First-principles data

crystal; space group; case; theory; remark; result; experiment
PtNi3Ge4; Cmmm; at 6 GPa; DFT-PBE; -; DOS within ~0.2 eV of EF 0.456 states/eV per atom; -
tetragonal Sr2Mn2O5; P4/mmm, no. 123; started as P4/mmm; DFT (LDA); not the ground state; "DOS within ~0.2 eV of EF 0.141 states/eV per atom; spin polarization ratio near the Fermi energy 27.57 %; largest local spin magnetic moment μ_spin 3.127 μ_B"; Sr2Mn2O5 (Pbam): ordered moment 3.44 μB (for Mn, 20 K, neutron powder diffraction)
BaSrCrBiSe6; F-43m; -; AM05; -; "DOS within ~0.2 eV of EF 0.881 states/eV per atom; spin polarization ratio near the Fermi energy 47.98 %; largest local spin magnetic moment μ_spin 2.380 μ_B"; -
tetragonal Ni4AgCuSn2; P4/mmm, no. 123; +1% uniaxial strain along [100]; revTPSS; -; DOS within ~0.2 eV of EF 0.547 states/eV per atom; -
trigonal MnRuCo2Pb2; P-3m1, no. 164; +1.5% uniaxial strain along [1-100]; revPBE; -; "DOS within ~0.2 eV of EF 0.564 states/eV per atom; spin polarization ratio near the Fermi energy 16.08 %; largest local spin magnetic moment μ_spin 3.402 μ_B"; -
orthorhombic Fe3NiB2; Fmm2, no. 42; -; DFT-PBEsol; -; "DOS within ~0.2 eV of EF 0.747 states/eV per atom; spin polarization ratio near the Fermi energy -17.60 %; largest local spin magnetic moment μ_spin 1.974 μ_B"; -
trigonal InSn; P3m1, no. 156; -; DFT-PBE; -; "DOS within ~0.2 eV of EF 0.506 states/eV per atom; ⟨vF⟩ 9.204 10⁵ m/s"; -
Ta3VSe8; -; sheet; DFT-r2SCAN; -; "DOS within ~0.2 eV of EF 0.352 states/eV per atom; spin polarization ratio near the Fermi energy -30.67 %"; -